First-principles data

tetragonal ordered Mg0.5Zn0.5Se in P-4m2, pressurized to 3 GPa by r2SCAN => lattice parameter a 4.030 angstrom, unit-cell edge length c 5.743 angstrom, D_calc 4.409 g/cm³, mean nearest-neighbour (NN) spacing 2.455 angstrom, minimum first-shell coordination distance d_min of Zn 2.435 angstrom, maximum first-shell bond length around zinc 2.435 angstrom
trigonal MoSiGe in P3_212, biaxial ε∥ = -0.75%, (0001) plane by HSE06 => lattice parameter a 4.639 angstrom, unit-cell edge length c 6.682 angstrom, D_calc 7.866 g/cm³, mean nearest-neighbour (NN) spacing 2.594 angstrom, minimum first-shell coordination distance d_min of Si 2.593 angstrom, maximum first-shell bond length around silicon 2.690 angstrom
Zr2CoIr3In2 in C222, +3% biaxial strain in the (010) plane by r2SCAN => lattice parameter a 6.285 angstrom, lattice constant b 6.848 angstrom, unit-cell edge length c 6.289 angstrom, D_calc 12.86 g/cm³, mean nearest-neighbour (NN) spacing 2.789 angstrom, minimum first-shell coordination distance d_min of Ir 2.777 angstrom
monoclinic AuCrTe4 in P2/m by r2SCAN (remark: not the ground state) => lattice parameter a 5.612 angstrom, lattice constant b 4.039 angstrom, unit-cell edge length c 7.593 angstrom, D_calc 7.326 g/cm³, mean nearest-neighbour (NN) spacing 2.729 angstrom, β (conventional cell) 91.03 deg; vs observed: a = 5.49, b = 4.02, c = 7.37 Å (monoclinic P2/m, 300 K, powder XRD, on the paper's own axes)
tetragonal AuPd2V in P4/mmm by r2SCAN => lattice parameter a 2.762 angstrom, unit-cell edge length c 7.896 angstrom, D_calc 12.70 g/cm³, mean nearest-neighbour (NN) spacing 2.674 angstrom
In2PbBr2I2 in C2/m by HSE06 => lattice parameter a 16.34 angstrom, lattice constant b 4.477 angstrom, unit-cell edge length c 8.392 angstrom, D_calc 5.013 g/cm³, mean nearest-neighbour (NN) spacing 3.184 angstrom, β (conventional cell) 113.4 deg
rhombohedral GaIn3P3Sb in R3m, +1.5% axial strain in the [1-100] direction by r2SCAN => lattice parameter a 4.260 angstrom, unit-cell edge length c 41.15 angstrom, D_calc 4.893 g/cm³, mean nearest-neighbour (NN) spacing 2.520 angstrom, minimum first-shell coordination distance d_min of Sb 2.615 angstrom, maximum first-shell bond length around antimony 2.831 angstrom
monoclinic CdAt3 in C2 by PBEsol => lattice parameter a 12.81 angstrom, lattice constant b 6.903 angstrom, unit-cell edge length c 9.091 angstrom, D_calc 6.999 g/cm³, mean nearest-neighbour (NN) spacing 2.905 angstrom, β (conventional cell) 118.8 deg
rhombohedral Ga2In3P2Sb3 in R3m, +1% axial strain in the [0001] direction by r2SCAN => lattice parameter a 4.322 angstrom, unit-cell edge length c 53.94 angstrom, D_calc 5.203 g/cm³, mean nearest-neighbour (NN) spacing 2.622 angstrom, minimum first-shell coordination distance d_min of Sb 2.653 angstrom, maximum first-shell bond length around antimony 2.837 angstrom
H4SnN2F2 in C2/m by r2SCAN+D3(BJ) => lattice parameter a 10.68 angstrom, lattice constant b 3.267 angstrom, unit-cell edge length c 4.991 angstrom, D_calc 3.764 g/cm³, mean nearest-neighbour (NN) spacing 1.314 angstrom, β (conventional cell) 106.9 deg; vs observed: a = 10.702, c = 5.05 Å (powder diffraction, on the paper's own axes)
rhombohedral Ge4C in R3m, biaxial ε∥ = +1%, (0001) plane by r2SCAN => lattice parameter a 3.758 angstrom, unit-cell edge length c 45.92 angstrom, D_calc 5.367 g/cm³, mean nearest-neighbour (NN) spacing 2.192 angstrom, minimum first-shell coordination distance d_min of Ge 1.987 angstrom, maximum first-shell bond length around germanium 2.452 angstrom
tetragonal Al2GaBN4 in I-4, biaxial ε∥ = -2%, (001) plane by PBEsol => lattice parameter a 4.149 angstrom, unit-cell edge length c 8.544 angstrom, D_calc 4.302 g/cm³, mean nearest-neighbour (NN) spacing 1.715 angstrom, minimum first-shell coordination distance d_min of B 1.607 angstrom, maximum first-shell bond length around boron 1.607 angstrom